Task: estimate the r2SCAN meta-GGA result for MnFeNiPt2 (space group Cm).
Answer: volume 13.7 Å³ per atom

Q: What does r2SCAN+U give for rock-salt manganese(II) oxide (space group Fm-3m, no. 225)?
A: The density is 5.38 g/cm³ and the energy above competing phases is -60 meV/atom.
As measured, it has a density of 5.45 g/cm³ (298 K).

Q: What does r2SCAN meta-GGA give for Al1 Mg2 N5 Si2 (space group Cc, no. 9) (no spin)?
A: The calculated least direct gap is 4.90 eV.

Q: What does HSE06 hybrid DFT give for MnO2 (manganese dioxide) (space group I4/m, no. 87)?
A: The calculated band gap is 3.06 eV.
Measurements on it find a band gap of 1.3 eV (α).

Task: estimate the r2SCAN meta-GGA result for Be1 C1 N2 (space group Pmc21, no. 26).
Answer: net magnetic moment 0.00 μB per atom

Task: estimate the r2SCAN+rVV10 result for I10 Pt1 Y6 (space group P-1, no. 2).
Answer: energy to give off solid I 2.28 eV per I atom and mass that the first step gives off as I 63.5 %

Q: What does r2SCAN meta-GGA give for Au2 Ca2 In1 (space group C2/c, no. 15)?
A: The volume is 24.5 Å³ per atom.

Task: estimate the DD-RSH-CAM with spin-orbit coupling result for Mg2 S4 Sn1 (space group I-42m, no. 121).
Answer: calculated excess of the least direct gap over the band gap by DD-RSH-CAM 0.00 eV

Task: estimate the r2SCAN meta-GGA result for Fe2Co (space group P4/nmm).
Answer: formation energy -0.16 eV per atom

Q: What does r2SCAN meta-GGA give for LiOsWO6 (space group P-31c)?
A: The density is 8.49 g/cm³ and the cohesive energy is 5.70 eV/atom.

Task: estimate the r2SCAN meta-GGA result for TlLuF6 (space group P-6).
Answer: volume 12.8 Å³ per atom

Q: What does DFT (PBE) give for Os8IrB (space group P-6m2)?
A: The calculated band gap is 0.00 eV.

Q: What does DFT (PBE) give for As2 Cs2 Sn1 (space group Ibam, no. 72)?
A: The volume is 41.7 Å³ per atom.
Experiment gives it a volume of 39.40 Å³/atom (diffraction).

Task: estimate the HSE06 hybrid DFT result for Be1 H7 Li2 N3 (space group P1, no. 1).
Answer: calculated band gap 5.23 eV

Task: estimate the HSE06 hybrid DFT result for Na1 P1 Sr1 (space group F-43m, no. 216).
Answer: calculated band gap 2.33 eV

Task: estimate the r2SCAN meta-GGA result for Au1 Ca1 Cu1 Ga2 (space group P4/nmm, no. 129).
Answer: net magnetic moment 0.00 μB per atom